## 4H-SiC [P6_3mc], initial symmetry P63mc
DFT (LDA) results
remark: doubtful: it includes the strain energy of another functional's geometry
formation energy: -0.25 eV per atom
measured: formation enthalpy = -66.6 kJ/mol (4H)

## trigonal ordered Ga0.5Al0.5As [P3m1]
PBE+D3(BJ) results
min. optical phonon freq. at Γ (imag. as negative): 60.70 1/cm

## monoclinic Ga5AlAs6 [Cm]
DFT-r2SCAN results
theoretical E_g: 1.07 eV

## trigonal Sc2AlN3 [P-3m1], +2.4% strain along [0001], no Poisson relaxation
SevenNet-0 (machine-learned potential) results
ΔE vs. the undeformed cell: 7.902 meV/atom
uniaxial stress σ (positive in tension): 9.956 GPa

## rhombohedral Sb, -2.4% uniaxial deformation along [0001]
DFT-PBE results
remark: doubtful: the k-mesh, or the interpolation on it, may be too coarse
DOS near E_F (about ±0.2 eV): 0.058 states/eV per atom

## alpha-PbO2-type TiO2
DFT-r2SCAN results
remark: doubtful
electron band mass: 2.02 m_e
measured: TiO2 (anatase, I41/amd): electron mass = 1 m_e (single crystal)

## rhombohedral Cr2O3 [R-3c], -2.25% uniaxial deformation along [0001]
MACE-MPA-0 (machine-learned potential) results
mean atomic volume: 10.2 Å³/atom
measured: unstrained Cr2O3 (R-3c): volume = 9.64 Å³/atom (298 K, diffraction)

## orthorhombic ScPb2NbO6 [Amm2], (100)-plane biaxial strain: +2%
DFT-PBE results
ΔE vs. the undeformed cell: 3.678 meV/atom
average of the two in-plane principal stresses (tension taken as positive): 2.150 GPa

## tetragonal LaTeCl [P4/nmm], -3.6% uniaxial deformation along [110]
PBE0 results
theoretical E_g: 1.69 eV

## monoclinic Hf2SnPtS8 [P2/m]
r2SCAN+rVV10 results
remark: doubtful: it includes the strain energy of another functional's geometry
formation energy: -1.22 eV per atom

## ScHf2TaO8 [I-4]
DFT-PBE results
electron band mass: 1.76 m_e

## monoclinic ZrS2 [P2_1/c], (010)-plane biaxial strain: +1.6%
GFN1-xTB (tight binding) results
reciprocal of the direction-averaged inverse hole effective mass: 0.946 m_e
ΔE vs. the undeformed cell: 2.755 meV/atom
average of the two in-plane principal stresses (tension taken as positive): 1.329 GPa

## Mg2SnSiN4 [I-4]
SevenNet-0 (machine-learned potential) results
min. optical phonon freq. at Γ (imag. as negative): 218.2 1/cm

## Pb2FeNbO6 [P4/mmm], +1.6% uniaxial strain along [001]
DFT-PBEsol results
DOS near E_F (about ±0.2 eV): 0.308 states/eV per atom
spin polarization near the Fermi level: -43.31 %
maximum site-projected spin moment: 3.209 Bohr magnetons
ΔE vs. the undeformed cell: 0.521 meV/atom
uniaxial stress σ (positive in tension): 0.963 GPa
measured: unstrained PbFe0.5Nb0.5O3 (alloy, rhombohedral perovskite, R3): ordered moment = 0.8 μB (polycrystal, for Fe, 77 K, neutron diffraction)

## tetragonal ordered Hf0.5Zr0.5O2 [P-4m2], sheared by +4.5% between the [001] and [110] axes
GW (G0W0 from PBE) results
theoretical E_g: 5.92 eV

## orthorhombic CaCoGe2 [Immm]
DFT-PBE results
maximum site-projected spin moment: 0.000 Bohr magnetons

## trigonal ordered MoSe0.5Te1.5 [P3m1], +2% strain along [0001], no Poisson relaxation
rVV10 results
remark: without LO-TO splitting
highest optical phonon frequency at Γ: 294 1/cm

## ZnTe, (001)-plane biaxial strain: +0.75%
bond-order (force field) results
mean atomic volume: 27.5 Å³/atom
measured: unstrained ZnTe (F-43m): volume = 28.08 Å³/atom (diffraction)

## Sn2Si3O10 [C2]
DFT-r2SCAN results
reciprocal of the direction-averaged inverse hole effective mass: 3.046 m_e

## cubic Mg4SnSiO8 [F-43m]
DFT-PBE results
remark: doubtful
reciprocal of the direction-averaged inverse hole effective mass: 3.528 m_e

## rhombohedral Li2ZrWO6 [R3], under biaxial strain of -1.5% in the (0001) plane, other dimensions fixed
DFT-PBEsol results
remark: doubtful: the result may have an error that comes from the set-up or the analysis
electron band mass: 1.20 m_e

## Ti2TaNbRu4 [P4/mmm]
rev-vdW-DF2 results
remark: doubtful: it includes the strain energy of another functional's geometry
formation energy: -0.50 eV per atom

## GeSb2Te4, 2D form
DFT-PBEsol results
remark: doubtful
IP: 4.54 eV

## monoclinic In3Ga2AlN6 [Cm], -1% uniaxial deformation along [001]
DFT (LDA) results
electron band mass: 0.09 m_e